How well do first-principles methods describe KEuW2O8 (C2/c)?

Volume
- calculated, r2SCAN: 13.55 Å³/atom
- lab: 13.38 Å³/atom (diffraction)